Simulation summary

With DFT (LDA), we obtain for monoclinic hafnium vanadium tin sulfide HfVSnS₆ (No. 8) a magnetic moment of 0.1 Bohr magnetons per atom.
With DFT-r2SCAN, we obtain for tetragonal intermetallic CrCu₈ (No. 139) a magnetic moment of 0.5 Bohr magnetons per atom.
With DFT-HSE06, we obtain for a thin film exposing the (110) face of magnesium scandium manganese sulfide Mg₂Sc₂MnS₆ (thickness ≈ 10 Å, indices referred to the ordered cell) a magnetic moment of 0.5 Bohr magnetons per atom.
Calculations on orthorhombic hafnium cobalt nitride Hf₂CoN₂ (No. 69) with MS1 (remark: doubtful: the run may have ended in a false, metastable or unconverged electronic or spin state) yield a magnetic moment of 0.0 Bohr magnetons per atom.
Calculations on a (101) film of Fe8N (about 8 Å thick, with Al for the outermost Fe) with DFT-r2SCAN yield a magnetic moment of 2.0 Bohr magnetons per atom.
With optB88-vdW, we obtain for cubic intermetallic CoV (110) (No. 221) (d_slab = 8.1 Å) a magnetic moment of 0.5 Bohr magnetons per atom.
Calculations on orthorhombic gadolinium copper oxide GdCuO₃ (100) (No. 62) (d_slab = 9.4 Å) with DFT-PBEsol yield a magnetic moment of 1.4 Bohr magnetons per atom.
With mBEEF, we obtain for orthorhombic samarium rhodium oxide SmRhO₃ (No. 62) a magnetic moment of 1.0 Bohr magnetons per atom.
With DFT-HSE06, we obtain for tetragonal intermetallic Ni₇Al (100) (No. 139) (d_slab = 8.7 Å) (remark: doubtful: the cells may be in different spin or electronic states, so their differences needn't come from the stated change) a magnetic moment of 0.7 Bohr magnetons per atom.
Calculations on cubic titanium manganese rhodium germanide TiMnRhGe (110) (No. 216) (d_slab = 8.4 Å) with DFT-HSE06 (remark: doubtful) yield a magnetic moment of 0.4 Bohr magnetons per atom.
Calculations on the (10-10) surface of Fe5Sn (P-3m1) (14.2 Å film) with DFT-PBEsol yield a magnetic moment of 1.9 Bohr magnetons per atom.
With DFT-HSE06, we obtain for B20 MnSi (P213) a magnetic moment of 1.1 Bohr magnetons per atom. Measurements on it find a saturation moment per atom of 0.2 μB (B20, spontaneous moment per Mn; helimagnetic in zero field).
With DFT-PBEsol, we obtain for tetragonal intermetallic Co₃PdNi₂ (101) (No. 123) (d_slab = 7.3 Å) a magnetic moment of 1.2 Bohr magnetons per atom.
With DFT-PBEsol, we obtain for hexagonal Er (erbium) (No. 194) a magnetic moment of 2.2 Bohr magnetons per atom. In experiments on it, the saturation moment per atom is 9.1 μB (low-temperature saturation magnetization).
Calculations on tetragonal intermetallic FeCoZn (110) (No. 107) (d_slab = 10.1 Å) with DFT-PBEsol yield a magnetic moment of 1.3 Bohr magnetons per atom.
Calculations on the (11-20) surface of RuRhCoAl (P3m1) (5.4 Å film) with DFT (LDA) yield a magnetic moment of 0.6 Bohr magnetons per atom.
With DFT-r2SCAN, we obtain for cubic tantalum cobalt boride Ta₂Co₆B (No. 225) a magnetic moment of 0.1 Bohr magnetons per atom.
Calculations on MnFeCoNi (I-4m2) with DFT-PBEsol yield a magnetic moment of 1.0 Bohr magnetons per atom. In experiments on MnFeCoNi (fcc, Fm-3m), the saturation moment per atom is 0.19 μB (as-cast, not at 0 K).
Calculations on cubic Co₈Fe₄Si₃Ge (No. 221) with DFT-PBEsol yield a magnetic moment of 1.3 Bohr magnetons per atom.
With DFT-r2SCAN, we obtain for a thin film exposing the (0001) face of intermetallic CoPd (approximately 8 Å thick, {111} in cubic notation, with platinum replacing the outermost palladium) a magnetic moment of 1.2 Bohr magnetons per atom.
With DFT-HSE06, we obtain for hexagonal Cr₃Fe₃GeAs₂ (101̄0) (No. 189) (d_slab = 15.3 Å) a magnetic moment of 1.9 Bohr magnetons per atom.
Calculations on MnNbO4 (I-4m2) with AM05 yield a magnetic moment of 0.6 Bohr magnetons per atom.
With DFT-PBEsol, we obtain for tetragonal intermetallic U₂Co₂Al (100) (No. 127) (d_slab = 7.0 Å) a magnetic moment of 0.4 Bohr magnetons per atom.
With DFT-PBEsol, we obtain for a thin film exposing the (001) face of intermetallic TiMoAl₄ (~12 Å thick ({001} of the parent tetragonal lattice)) a magnetic moment of 0.0 Bohr magnetons per atom.
With DFT-HSE06, we obtain for the (101) surface of Li4IrO4 (I4/m) (9.8 Å film) (remark: not the ground state; doubtful: two programs disagree under PBEsol) a magnetic moment of 0.3 Bohr magnetons per atom.
Calculations on tetragonal CeOBiS₂ (No. 129) with vdW-DF2 yield a magnetic moment of 0.1 Bohr magnetons per atom.
Calculations on tetragonal intermetallic Fe₄CoGa (No. 123) with DFT-PBEsol yield a magnetic moment of 1.7 Bohr magnetons per atom.
Calculations on orthorhombic intermetallic TaMn₂Co₃ (010) (No. 65) (d_slab = 6.2 Å) with PBEsol+SOC yield a magnetic moment of 1.4 Bohr magnetons per atom.
With DFT-HSE06, we obtain for monoclinic LaVOSe₂ (No. 12) a magnetic moment of 0.4 Bohr magnetons per atom.
With DFT-PBEsol, we obtain for cubic intermetallic MnRuNiAl (110) (No. 216) (d_slab = 8.2 Å) a magnetic moment of 0.9 Bohr magnetons per atom.
With DFT-HSE06, we obtain for a two-dimensional crystal of rhombohedral vanadium chromium selenide V₃CrSe₈ (No. 166) (2L) (remark: doubtful: the cells may be in different spin or electronic states, so their differences needn't come from the stated change) a magnetic moment of 0.5 Bohr magnetons per atom.
Calculations on monoclinic CrSb₃Se₆S₂ (No. 12) with mBEEF yield a magnetic moment of 0.2 Bohr magnetons per atom.